According to PBEsol, AlB2-type yttrium diboride (P6/mmm, hexagonal) has a phonon contribution to the basal-plane electrical resistivity at 300 K of 12.16 uOhm cm, a phonon contribution to the c-axis resistivity at 300 K of 14.89 uOhm cm, an electron-phonon coupling parameter of 0.380 and an electron MFP at 300 K of 10.04 nm. Experimentally, it has a resistivity of 39 μΩ cm (AlB2 type, single crystal, in the basal plane) and a resistivity of 39 μΩ cm (300 K). According to PBEsol, γ-titanium monoaluminide has a phonon contribution to the basal-plane electrical resistivity at 300 K of 16.69 uOhm cm, a phonon contribution to the c-axis resistivity at 300 K of 31.26 uOhm cm, an electron-phonon coupling parameter of 0.437 and an electron MFP at 300 K of 5.102 nm. As measured, TiAl (phase not stated) has a resistivity of 48.5 μΩ cm (fused sample). According to PBEsol, fluorite-type PtSn2 (Fm-3m) (+3% uniaxial strain along [111], other dimensions held) has a phonon contribution to the basal-plane electrical resistivity at 300 K of 13.06 uOhm cm, a phonon contribution to the c-axis resistivity at 300 K of 12.99 uOhm cm, an electron-phonon coupling parameter of 0.377 and an electron MFP at 300 K of 11.85 nm. At the r²SCAN level, fcc metallic silver (biaxial ε∥ = -1.5%, (001) plane) shows a phonon contribution to the basal-plane electrical resistivity at 300 K of 1.707 uOhm cm, a phonon contribution to the c-axis resistivity at 300 K of 1.729 uOhm cm, an electron-phonon coupling parameter of 0.136 and an electron MFP at 300 K of 50.98 nm. Experimentally, unstrained Ag (Fm-3m) has a resistivity of 1.59 μΩ cm (DC) and an electron–phonon coupling constant of 0.13 (recommended thermodynamic lambda). At the r²SCAN level, AlB2-type scandium diboride (P6/mmm, hexagonal) shows a phonon contribution to the basal-plane electrical resistivity at 300 K of 8.451 uOhm cm, a phonon contribution to the c-axis resistivity at 300 K of 9.391 uOhm cm, an electron-phonon coupling parameter of 0.319 and an electron MFP at 300 K of 13.47 nm. As measured, it has a resistivity of 55 μΩ cm (293 K, approximate, read from a figure) and a resistivity of 15 μΩ cm (295 K). According to r²SCAN, tantalum(III) nitride (P6̄2m, hexagonal) has a phonon contribution to the basal-plane electrical resistivity at 300 K of 11.14 uOhm cm, a phonon contribution to the c-axis resistivity at 300 K of 11.57 uOhm cm, an electron-phonon coupling parameter of 0.115 and an electron MFP at 300 K of 33.63 nm. As measured, TaN (P-62m) has a resistivity of 128 μΩ cm (ε). At the PBEsol level, HfNbC2 (P4/mmm) (on the lattice of TaNbC2) shows a phonon contribution to the basal-plane electrical resistivity at 300 K of 16.05 uOhm cm, a phonon contribution to the c-axis resistivity at 300 K of 11.50 uOhm cm, an electron-phonon coupling parameter of 0.526 and an electron MFP at 300 K of 7.448 nm. At the PBEsol level, hexagonal niobium diboride shows a phonon contribution to the basal-plane electrical resistivity at 300 K of 8.628 uOhm cm, a phonon contribution to the c-axis resistivity at 300 K of 8.404 uOhm cm, an electron-phonon coupling parameter of 0.687 and an electron MFP at 300 K of 7.683 nm. In the lab, it shows a resistivity of 12 μΩ cm (C32, hexagonal), a resistivity of 12 μΩ cm (295 K, handbook value) and an electron–phonon coupling constant of 0.36 (polycrystal, by McMillan's formula, McMillan formula from calorimetric Tc and Debye temperature). At the r²SCAN level, Be (P63/mmc) (remark: doubtful) shows a phonon contribution to the basal-plane electrical resistivity at 300 K of 2.843 uOhm cm. As measured, it has a resistivity of 3.21 μΩ cm (in the basal plane, 293 K, critical evaluation of published data). At the PBEsol level, bcc elemental tantalum (biaxial ε∥ = +1%, (001) plane) (remark: doubtful) shows a phonon contribution to the basal-plane electrical resistivity at 300 K of 13.15 uOhm cm and an electron-phonon coupling parameter of 0.957. Experiment gives unstrained Ta (Im-3m) an electron–phonon coupling constant of 0.69 (empirical, from tunnelling, Tc and specific heat). Experiment gives unstrained Ta (body-centered cubic, Im-3m) a resistivity of 13.5 μΩ cm (293 K). At the r²SCAN level, Ru₃Mo (Pm3̄m, cubic) shows a phonon contribution to the basal-plane electrical resistivity at 300 K of 11.55 uOhm cm, a phonon contribution to the c-axis resistivity at 300 K of 11.52 uOhm cm, an electron-phonon coupling parameter of 0.803 and an electron MFP at 300 K of 6.438 nm. At the PBEsol level, hexagonal close-packed elemental lithium (-1.5% uniaxial deformation along [0001]) shows a phonon contribution to the basal-plane electrical resistivity at 300 K of 10.24 uOhm cm, a phonon contribution to the c-axis resistivity at 300 K of 9.909 uOhm cm, an electron-phonon coupling parameter of 0.376 and an electron MFP at 300 K of 10.24 nm. Experiment gives unstrained Li (Im-3m) a resistivity of 8.55 μΩ cm (DC). Experiment gives unstrained Li (bcc, Im-3m) a resistivity of 8.55 μΩ cm (273 K). Experiment gives unstrained Li (phase not stated) an electron–phonon coupling constant of 0.4 (recommended thermodynamic lambda). At the r²SCAN level, hcp Mg (P63/mmc) (+3% biaxial strain in the (0001) plane) shows a phonon contribution to the basal-plane electrical resistivity at 300 K of 4.715 uOhm cm, a phonon contribution to the c-axis resistivity at 300 K of 4.720 uOhm cm, an electron-phonon coupling parameter of 0.260 and an electron MFP at 300 K of 24.29 nm. In experiments on unstrained Mg (P63/mmc), the resistivity is 4.55 μΩ cm (single crystal, in the basal plane, 298 K), the resistivity is 3.94 μΩ cm (single crystal, along c, 300 K) and the electron–phonon coupling constant is 0.35. According to PBEsol, shandite-type Ni₃Sn₂S₂ has a phonon contribution to the basal-plane electrical resistivity at 300 K of 34.59 uOhm cm, a phonon contribution to the c-axis resistivity at 300 K of 80.10 uOhm cm, an electron-phonon coupling parameter of 0.398 and an electron MFP at 300 K of 5.850 nm. Experiment gives it a resistivity of 40 μΩ cm (polycrystal, 98% dense, 300 K, Linseis LSR3-800). According to r²SCAN, rutile-type osmium(IV) oxide has a phonon contribution to the basal-plane electrical resistivity at 300 K of 17.61 uOhm cm, a phonon contribution to the c-axis resistivity at 300 K of 23.41 uOhm cm, an electron-phonon coupling parameter of 0.320 and an electron MFP at 300 K of 10.58 nm. In the lab, OsO2 (P42/mnm) shows a resistivity of 60 μΩ cm (single crystal, 300 K, approximate) and a resistivity of 60 μΩ cm (single crystal, 300 K, approximate value). According to PBEsol, vanadium(II) selenide (P6₃/mmc, hexagonal) (with the lattice vectors of VP) has a phonon contribution to the basal-plane electrical resistivity at 300 K of 30.36 uOhm cm, a phonon contribution to the c-axis resistivity at 300 K of 14.98 uOhm cm, an electron-phonon coupling parameter of 0.495 and an electron MFP at 300 K of 4.341 nm.